Benchmark for LaPdTl (P-62m)

Volume: calculated: r²SCAN 24.62 Å³/atom | measured: 24.02 Å³/atom (diffraction)